Calculated properties

When MgFe3Se4 (P-4m2) (spins alternating (110) planes) is calculated with r2SCAN, the net magnetic moment is 0.00 μB/atom.
We ran PBE on MgZn3O4 (Amm2) (-3% uniaxial strain along [010]) and found that its lattice constant a is 3.336 Å, its lattice constant b is 7.690 Å, its lattice constant c is 7.941 Å, its density is 4.636 g/cm³, its mean distance to the nearest neighbour is 1.965 Å and its shortest distance from Zn to its first shell of neighbours is 1.964 Å.
When a sheet of Ta3TiSe8 is calculated with r2SCAN, the density of states within about 0.2 eV of the Fermi level is 0.396 states/eV per atom.
When HfSnO4 (P21/m) (P21/m order with 60% unlike pairs) is calculated with PBEsol (remark: doubtful: it includes the strain energy of another functional's geometry), the energy relative to the P21/m order with 40% unlike pairs is 9.170 meV/atom.
We ran PET-OMAD-S (machine-learned potential) on VNbMo2 (P2/m) (remark: without LO-TO splitting) and found that its highest zone-center phonon frequency is 262 cm-1.
When Zn4S5F3 (Imm2) is calculated with PBE, the formation energy is -0.76 eV/atom.
We ran PBEsol on Ti2CN (R-3m) (+1.6% uniaxial strain along [0001], other dimensions held) and found that its mean distance to the nearest neighbour is 2.124 Å, its shortest distance from Ti to its first shell of neighbours is 2.119 Å and its longest distance from Ti to its first shell of neighbours is 2.156 Å.
When Ga4Al2N3P3 (Cm) is calculated with MACE-MPA-0 (machine-learned potential), the volume is 15.6 Å³/atom.
When Ru2GeSi (P21) is calculated with SevenNet-l3i5 (machine-learned potential), the bulk modulus is 144 GPa.
We ran PBE on Sr2ZrTiO6 (P4/mmm) (at 5 GPa) and found that its calculated band gap is 2.39 eV.
We ran PBEsol on Cu2CdZnO4 (P4/mmm) and found that its volume is 10.4 Å³/atom.
When KYHf2O6 (Amm2) is calculated with LAK, the mean electron effective mass is 1.16 m_e.
We ran MS2 on Cd4TeSeS2 (Cm) and found that its volume is 28.1 Å³/atom.
We ran PET-OMAD-S (machine-learned potential) on gamma-TiCu (P4/nmm) and found that its volume is 13.8 Å³/atom. As measured, TiCu (P4/nmm) has a volume of 14.22 Å³/atom (diffraction).
When SnSiO4 (Cmmm) (+1% uniaxial strain along [001], other dimensions held) is calculated with PET-OMat-S (machine-learned potential), the energy relative to the unstrained cell is 1.434 meV/atom and the uniaxial stress, positive in tension is 4.395 GPa.
When Li3AuO (Pm-3m) is calculated with PW91, the volume is 12.5 Å³/atom.
We ran PET-OMAD-S (machine-learned potential) on Sn4Ge3Si3 (Imm2) and found that its volume is 26.3 Å³/atom.
When Cu2NiAl (F-43m) (on the lattice of Cu2NiSn) is calculated with WC, the density of states within about 0.2 eV of the Fermi level is 0.451 states/eV per atom, the mean Fermi velocity is 7.596 10⁵ m/s and the largest spin moment on one atom is 0.000 μB.
When bcc Fe (Im-3m) is calculated with LDA, the net magnetic moment is 1.96 μB/atom. In the lab, it shows a saturation moment per atom of 2.22 μB (ground state).
When GeSnO4 (Cmmm) is calculated with BLYP, the formation energy is -1.51 eV/atom.
We ran HSEsol on ZnSnO3 (C2/m) and found that its calculated band gap is 2.26 eV. In experiments on ZnSnO3 (R-3), the band gap is 3.7 eV (powder, optical absorption).
When SrAl2B2O7 (R32) (on the lattice of BaAl2B2O7) is calculated with PBE0@PBE, the calculated band gap is 6.96 eV.
When ZnSO4 (F-43m) (at 3 GPa) is calculated with HSE06@PBE, the calculated smallest direct gap is 6.771 eV.
We ran PBEsol on La5YO9 (Cm) (-2.4% biaxial strain in the (010) plane) and found that its hole mass (harmonic mean over directions) is 2.182 m_e, its energy relative to the unstrained cell is 9.477 meV/atom and its mean in-plane stress, positive in tension is -3.998 GPa.